{"formula": "MgSnP2", "sg": "P-4m2", "case": "temperature: 300", "xc": "Boltzmann equation in r2SCAN+rVV10", "mean lattice thermal conductivity in r2SCAN with dispersion forces at 300 K [W/(m K)]": 27.6, "lattice thermal conductivity in its worst direction at 300 K by the Boltzmann equation in r2SCAN [W/(m K)]": 22.10, "ratio of the best direction's lattice thermal conductivity to the worst's at 300 K by the Boltzmann equation in r2SCAN": 1.37, "mean width of the phonons, as a share of their frequency, at 300 K by the Boltzmann equation in r2SCAN [%]": 0.70, "share of the lattice thermal conductivity that is tunnelling between modes at 300 K by the Boltzmann equation in r2SCAN [%]": 0.16}
{"formula": "BaLaThAu3Bi4", "sg": "Cc", "xc": "DFT-r2SCAN", "bulk modulus [GPa]": 64}
{"formula": "KTi₂SbO₆", "sg": "No. 147", "xc": "r2SCAN with the gap of HSE06, with independent particles", "film's extinction coefficient k at 193 nm": 1.31, "film's refractive index n at 193 nm": 2.11}
{"formula": "AgZn₃", "sg": "No. 25", "case": "(101) surface plane", "xc": "DFT-r2SCAN", "surface energy [J/m2]": 0.81}
{"formula": "MoRe₃C₂", "sg": "No. 187", "xc": "DFT-r2SCAN", "volume [Å³/atom]": 11.7}
{"formula": "Ta₆WMo₅N₈", "sg": "No. 25", "xc": "DFT-r2SCAN", "bulk modulus [GPa]": 334}
{"formula": "La₄AlS₃", "sg": "No. 221", "xc": "DFT-PBEsol", "shear modulus [GPa]": 41, "Young's modulus [GPa]": 104}
{"formula": "Sm₇Mo₇O₃₀", "sg": "No. 2", "xc": "r2SCAN+U", "volume [Å³/atom]": 12.8}
{"formula": "Cu₃Ag₃PbSn₃Si₆P₁₂", "sg": "No. 160", "xc": "DFT-r2SCAN", "magnetic moment [μB/atom]": 0.00}
{"formula": "HfTe₅", "sg": "No. 63", "case": "temperature: 300", "xc": "Boltzmann equation in PET-MAD, on a structure that the potential relaxed and DFT didn't", "remark": "without scattering by electrons", "mean lattice thermal conductivity at 300 K by the Boltzmann equation in a learned potential [W/(m K)]": 1.58, "lattice thermal conductivity in its best direction at 300 K by the Boltzmann equation in a learned potential [W/(m K)]": 3.04, "lattice thermal conductivity in its worst direction at 300 K by the Boltzmann equation in a learned potential [W/(m K)]": 0.26, "ratio of the best direction's lattice thermal conductivity to the worst's at 300 K by the Boltzmann equation in a learned potential": 11.56, "mean lattice thermal conductivity with one isotope of each element at 300 K by the Boltzmann equation in a learned potential [W/(m K)]": 1.60, "lattice thermal conductivity along a at 300 K by the Boltzmann equation in a learned potential [W/(m K)]": 3.04, "experimental value": "thermal conductivity = 0.41 W/(m K) (single crystal, along b, 295 K, time-domain thermoreflectance)"}
{"formula": "Si₅C₂N₄", "sg": "No. 185", "case": "temperature: 300, grain: 20", "xc": "DFT-HSE06", "lattice thermal conductivity in its best direction at 300 K by the Boltzmann equation in HSE06 [W/(m K)]": 202.14, "mean lattice thermal conductivity with one isotope of each element at 300 K by the Boltzmann equation in HSE06 [W/(m K)]": 191.10, "share of the heat-carrying phonons' scattering that is by four-phonon collisions at 300 K by the Boltzmann equation in HSE06 [%]": 1.4, "free path beyond which half of the heat is carried at 300 K by the Boltzmann equation in HSE06 [nm]": 662.2, "lattice thermal conductivity along a at 300 K by the Boltzmann equation in HSE06 [W/(m K)]": 174.00, "lattice thermal conductivity along b at 300 K by the Boltzmann equation in HSE06 [W/(m K)]": 174.00}
{"formula": "TmAgGeTe₃", "sg": "No. 156", "xc": "r2SCAN+rVV10", "volume [Å³/atom]": 27.8}
{"formula": "SrBiO₂I", "sg": "No. 62", "case": "gap: HSE06, wavelength: 193, period: 100, width: 30, height: 150", "xc": "Meep, on r2SCAN+rVV10 with the gap of HSE06", "wire-grid extinction ratio at 193 nm [dB]": 37.7, "wire-grid transmittance at 193 nm [%]": 26}
{"formula": "ScTa₃O₆", "sg": "No. 193", "case": "temperature: 300", "xc": "Boltzmann equation in PET-MAD, on a structure that the potential relaxed and DFT didn't", "mean lattice thermal conductivity at 300 K by the Boltzmann equation in a learned potential [W/(m K)]": 37.81, "lattice thermal conductivity in its best direction at 300 K by the Boltzmann equation in a learned potential [W/(m K)]": 52.17, "lattice thermal conductivity in its worst direction at 300 K by the Boltzmann equation in a learned potential [W/(m K)]": 9.10, "ratio of the best direction's lattice thermal conductivity to the worst's at 300 K by the Boltzmann equation in a learned potential": 5.73, "mean lattice thermal conductivity with one isotope of each element at 300 K by the Boltzmann equation in a learned potential [W/(m K)]": 38.65, "mean width of the phonons, as a share of their frequency, at 300 K by the Boltzmann equation in a learned potential [%]": 0.66}
{"formula": "delta′-NbN", "sg": "P63/mmc", "xc": "DFT-r2SCAN", "density [g/cm³]": 8.33, "energy above competing phases [meV/atom]": 27, "cohesive energy [eV/atom]": 6.92, "states at Fermi level [per eV per atom]": 0.17, "experimental value": "NbN (B1 (NaCl), Fm-3m): density = 8.43 g/cm³; NbN (NaCl type, Fm-3m): cohesive energy = 7.405 eV per atom"}
{"formula": "CdTe₂", "sg": "No. 113", "case": "carriers: holes, per-atom: 0.1", "xc": "DFT-r2SCAN", "electron-phonon coupling λ with 0.1 holes per atom in r2SCAN": 0.82, "logarithmic mean energy of the phonons that couple with 0.1 holes per atom in r2SCAN [meV]": 4.9}